First-principles data

Co₃GaGe₂ (P6/mmm) was studied in MACE-MPA-0 (machine-learned potential), where its formation enthalpy equals -0.27 eV per atom.

Zr₃Mo₃Ge₂Si (P6̄2m) was studied in HSE06, where its calculated Eg equals 0.00 eV.

Within LAK, Ta₂Mo₃C₂N₃ (P3m1) is found to have a calculated Eg of 0.00 eV.

PdPt₂Sb₂ (R3̄m) was studied in PBEsol, where its min. optical phonon freq. at Γ (imag. as negative) equals 75.60 1/cm.

CaCrCoC₂ (I4̄m2) was studied in PBEsol, where its K0 equals 116 GPa.

Sn₂SBr₂ (R3̄m) was studied in BEEF-vdW, where its average volume per atom equals 32.7 Å^3/atom.

Within ωB97X, KAuPSe₃ (C2/m) (+1.2% uniaxial deformation along [100]) is found to have a calculated Eg of 6.52 eV. Experiment gives unstrained KAuPSe3 (C2/m) a band gap of 1.93 eV (powder, 295 K, diffuse reflectance absorption edge).

Within HSE06, Cu₂ZnSnO₄ (P1) is found to have an average volume per atom of 12.6 Å^3/atom.

V₃Re₄ (R3̄) was studied in r2SCAN, where its density ρ equals 15.24 g/cm³, its ⟨dNN⟩ equals 2.612 angstrom, its unit-cell edge length a equals 11.36 angstrom, its cell length c equals 5.254 angstrom and its average distance from the Re site to its 8 nearest neighbors equals 2.630 angstrom.

Ga₄Sb₃N (Pm3̄m) was studied in r2SCAN, where its density ρ equals 6.531 g/cm³, its ⟨dNN⟩ equals 2.755 angstrom, its unit-cell edge length a equals 5.511 angstrom and its average distance from the Sb site to its 6 nearest neighbors equals 2.755 angstrom.

Within PBEsol, Ga2AlP3 (Cm) (+2% biaxial strain in the (010) plane) is found to have a calculated direct band gap of 1.350 eV.

Within HSE06, UPdSb₂ (P4/nmm) is found to have a formation enthalpy of -0.89 eV per atom.

AuSnBi (P-43m) was studied in TM (remark: doubtful), where its density of states within about 0.4 eV of the Fermi energy equals 0.499 states/eV per atom.

Within PBE, Mn₂₁B₆As₂ (Fm3̄m) is found to have a net magnetic moment μ of 0.62 μB/atom.

FeSi₂ (C2/m) was studied in PBEsol+SOC (remark: doubtful: it includes the strain energy of another functional's geometry), where its energy relative to the Cmce phase equals 78.49 meV per atom.

Within r2SCAN, CaLiGe (P6₃/mmc) (remark: doubtful) is found to have an average volume per atom of 21.5 Å^3/atom.

Pb₃SnSe₃Te (Amm2) (-1% (001) biaxial strain) was studied in PBEsol, where its calculated Eg equals 0.00 eV.

Within PBEsol, Co₆Fe₃Al₂In (Immm) (-2.25% uniaxial deformation along [100]) is found to have an average volume per atom of 11.6 Å^3/atom.

Within r2SCAN+D3(BJ), CB₄Cl₆O (R3m) (at 1.5 GPa) (remark: without LO-TO splitting) is found to have a maximum zone-center phonon frequency (no LO-TO splitting) of 2207 1/cm.

Within PBEsol+DMFT, Cr₂PdSe₆ (P3̄1m) (at 2 GPa) is found to have a largest lasting magnetic moment of any d shell in the paramagnetic regime of 2.744 μB and a largest instantaneous d-shell magnetic moment of 3.090 μB.

Within PBEsol, K₂Pt₄SeS₅ (Cm) (lattice fixed to that of Rb₂Pt₄SeS₅) (remark: doubtful: two programs disagree under PBEsol) is found to have a directionally averaged hole effective mass (harmonic mean) of 1.254 m0.

Within r2SCAN, NbWRuNi₅ (Pmm2) (-1% (001) biaxial strain) is found to have a unit-cell edge length a of 3.598 angstrom, a unit cell dimension b of 3.713 angstrom, a cell length c of 7.326 angstrom, a density ρ of 11.39 g/cm³, a ⟨dNN⟩ of 2.545 angstrom and a smallest first-neighbour distance of nickel of 2.504 angstrom.

Cd₃HgS₂Te₂ (Pmm2) was studied in Stillinger-Weber (force field), where its average volume per atom equals 29.1 Å^3/atom.

Within PET-OMat-S (machine-learned potential), Ta₂Au (I4/mmm) is found to have a formation enthalpy of -0.08 eV per atom.